Simulation summary

| crystal | space group | case | functional | remark | result | measured |
|---|---|---|---|---|---|---|
| MoIn2O6 | P321 | - | DFT-HSE06 | - | computed lowest direct bandgap 3.38 eV | - |
| Dy3CsSe5 | Pnma | - | DFT-HSE06 | 4f levels left out | computed bandgap energy 2.05 eV | - |
| Sc2SiBSe | R3m | - | DFT-PBEsol | - | bulk modulus K 122 GPa | - |
| TiZnMgGeN4 (102) | I-4 | - | DFT-r2SCAN | - | surface energy per unit area 1.94 J m-2 | - |
| Al6TeO12 | R-3 | - | DFT-HSE06 | - | atomic volume 8.8 Å^3/atom | - |
| Sr2BC3O5N3 | R3 | - | DFT-HSE06 | - | computed bandgap energy 5.79 eV | - |
| Nb2Ta13 | P42/mnm | - | DFT-r2SCAN | - | shear modulus G 62 GPa; E-modulus 168 GPa | - |
| MgGaTeIBr | R3m | - | r²SCAN+rVV10 | - | ΔE_f -1.03 eV per atom | - |
| Li3Ti4O8 | P-4m2 | - | DFT-r2SCAN | - | bulk modulus K 169 GPa | - |
| Bi2Mg2Na | C2/m | - | r²SCAN+rVV10 | - | computed bandgap energy 0.00 eV | - |
| RuFeP8 | C2 | - | DFT-r2SCAN | - | ΔE_f -0.40 eV per atom | - |
| Mg2W3O8 | P63mc | - | DFT-HSE06 | - | ΔE_f -2.25 eV per atom | - |
| Pt3MnO4 | Pm-3n | - | r²SCAN+U, with independent particles | - | extinction coefficient κ of the film at a wavelength of 365 nm 1.38; thin-film refractive index (n) at λ = 365 nm 2.74 | - |
| K2GaAlSn4 | P21 | temperature: 900, bands: hse06, carriers: electrons, doping: 19 | perturbation theory (r²SCAN) | - | clamped-ion permittivity ε_∞ used for AMSET transport calculations 18.5 | - |
| SnMgBa | P4/nmm | - | DFT-r2SCAN | - | ΔE_f -0.70 eV per atom | - |
| ZnZr3 | Pm-3n | - | DFT-r2SCAN | - | density ρ 6.82 g cm⁻³; formation energy ΔE_cp relative to the most competing phases 36 meV per atom; cohesive energy E_c 4.75 eV per atom; DOS(E_F) 0.93 per eV per atom | - |
| ScGeTe | P4/nmm | (001) surface | DFT-r2SCAN | - | electron work function 5.54 eV | - |
| CaLi2N | P3m1 | - | DFT-r2SCAN | - | density ρ 1.57 g cm⁻³; formation energy ΔE_cp relative to the most competing phases 79 meV per atom; cohesive energy E_c 3.01 eV per atom; DOS(E_F) 0.21 per eV per atom | - |
| Co2MgB2 | I4/mmm | - | DFT-r2SCAN | - | atomic volume 9.6 Å^3/atom | - |
| GaAuTeS | Pna21 | - | DFT-r2SCAN | - | computed bandgap energy 1.17 eV | - |
| Nb5GeSb2 (112) | I4/mcm | - | r²SCAN+rVV10 | - | electron work function 3.87 eV | - |
| CuLaO2 | Pa-3 | - | r²SCAN+U | - | atomic volume 14.8 Å^3/atom | CuLaO2 (R-3m): volume 18.10 Å³/atom (diffraction) |
| Cu2MgMn3O8 | R-3m | - | r²SCAN+U | - | magnetic moment per atom 0.64 μB/atom | CuMg0.5Mn1.5O4 (alloy, spinel, Fd-3m): saturation moment per atom 0.399 μB (4.2 K, treated at 900 C in O2, furnace cooled) |
| CaLi2O2 | P-3m1 | - | an optimally tuned hybrid | - | computed bandgap energy 7.80 eV | - |
| NiPbNa2O4 | Pbcm | - | r²SCAN+U | - | ΔE_f -1.45 eV per atom | - |
| In16O17 | I-4m2 | - | DFT-HSE06 | - | computed bandgap energy 0.99 eV | - |
| Hf3MgB8 | Pmmm | - | DFT-r2SCAN | - | magnetic moment per atom 0.00 μB/atom | - |
| Ti2MoC2N | R-3m | (10-14) surface | DFT-r2SCAN | - | electron work function 3.62 eV | - |
| YB2C4 | Cmmm | (011) surface | DFT-r2SCAN | - | electron work function 2.68 eV | - |
| NiScAs | F-43m | - | DFT-r2SCAN | - | computed bandgap energy 0.57 eV | - |
| Co2NiCaO6 | C2/m | - | DFT-r2SCAN | - | atomic volume 11.0 Å^3/atom | - |
| Tl4CdNb2O8 | P-1 | - | DFT-HSE06 | - | computed lowest direct bandgap 3.42 eV; computed band-gap energy (incl. SOC) 3.34 eV; density ρ 6.26 g cm⁻³; formation energy ΔE_cp relative to the most competing phases 23 meV per atom | - |